First-principles data

In2MgPd3 (space group P-3m1) / OFR2 / volume per atom: 16.6 A^3/atom
A-type La2O3, -1.5% axial strain in the [11-20] direction / PBEsol / volume per atom: 15.9 A^3/atom [measured: unstrained La2O3 (Ia-3): volume 18.62 Å³/atom (diffraction)]